{"compound": "GaHg2AgSe4", "space_group": "I-42m", "method": "r2SCAN", "atomic volume [Å3/atom]": 27.2}
{"compound": "AlPt", "space_group": "P4/mmm", "method": "PET-OMat-S (machine-learned potential)", "atomic volume [Å3/atom]": 14.8}
{"compound": "CdBa2Se2F2", "space_group": "P-4m2", "method": "PBEsol", "atomic volume [Å3/atom]": 24.2}
{"compound": "In2Al3As3P2", "space_group": "Imm2", "system": "at 2 GPa", "method": "r2SCAN", "atomic volume [Å3/atom]": 23.3}
{"compound": "BiCd3ClI2", "space_group": "Pm", "method": "HSE06", "atomic volume [Å3/atom]": 40.7}
{"compound": "Cd2Hg2ZnSe5", "space_group": "R3m", "method": "PET-OMat-S (machine-learned potential)", "atomic volume [Å3/atom]": 29.0}
{"compound": "Ga2ZrGe", "space_group": "P4/mmm", "method": "PET-MAD-S 1.6 (machine-learned potential)", "remark": "doubtful: it relaxed to a cell whose proportions differ from the given one's by over 8%", "atomic volume [Å3/atom]": 17.5}
{"compound": "LiPt5", "space_group": "P4/mmm", "method": "rev-vdW-DF2", "atomic volume [Å3/atom]": 14.8}
{"compound": "K2CsAsO4", "space_group": "I-42m", "system": "under 2.5 GPa pressure", "method": "MACE-MPA-0 (machine-learned potential)", "atomic volume [Å3/atom]": 19.9}
{"compound": "Sr2CsO6I", "space_group": "R-3", "method": "SevenNet-l3i5+D3(BJ) (machine-learned potential)", "atomic volume [Å3/atom]": 17.8}
{"compound": "As2Se3", "space_group": "C2/m", "method": "PBEsol+D3(BJ)", "atomic volume [Å3/atom]": 21.7, "experimental value": "volume 23.13 Å³/atom (diffraction)"}
{"compound": "Sc2CaSrSb2O2", "space_group": "Pmm2", "method": "r2SCAN+rVV10", "atomic volume [Å3/atom]": 24.2}
{"compound": "TiTe3", "space_group": "P2_1/m", "method": "r2SCAN+D3(BJ)", "atomic volume [Å3/atom]": 27.0}
{"compound": "Ca2Sr2BaO5", "space_group": "C2/m", "method": "rigid-ion Morse (force field)", "atomic volume [Å3/atom]": 16.2}
{"compound": "Be2Ru", "space_group": "P63/mmc", "method": "r2SCAN", "atomic volume [Å3/atom]": 9.5}
{"compound": "TiTe2", "space_group": "Fd-3m", "method": "HSE06", "atomic volume [Å3/atom]": 28.0, "experimental value": "TiTe2 (P-3m1): volume 26.76 Å³/atom (diffraction)"}
{"compound": "Ca2MgH6", "space_group": "P-3m1", "method": "SCAN", "atomic volume [Å3/atom]": 10.3}
{"compound": "Pb3Ti4Y4Ge", "space_group": "I4mm", "method": "HSE06", "remark": "doubtful", "atomic volume [Å3/atom]": 23.8}
{"compound": "Ti3SeS", "space_group": "Cmcm", "method": "r2SCAN", "atomic volume [Å3/atom]": 18.4}
{"compound": "AgIn", "space_group": "P6_3/mmc", "method": "r2SCAN", "atomic volume [Å3/atom]": 22.7}
{"compound": "NbAlSr2O6", "space_group": "I4/m", "method": "SevenNet-l3i5 (machine-learned potential)", "remark": "doubtful", "atomic volume [Å3/atom]": 12.2}
{"compound": "SiO2", "space_group": "C2", "system": "uniaxial [100] strain of +0.75%", "method": "non-SCC DFTB (tight binding)", "atomic volume [Å3/atom]": 16.2, "experimental value": "unstrained SiO2 (P3121): volume 12.62 Å³/atom (diffraction)"}
{"compound": "W5Ta", "space_group": "P-1", "method": "PBEsol", "atomic volume [Å3/atom]": 16.0}
{"compound": "GaCuMg", "space_group": "P-62m", "method": "MS1", "atomic volume [Å3/atom]": 15.9}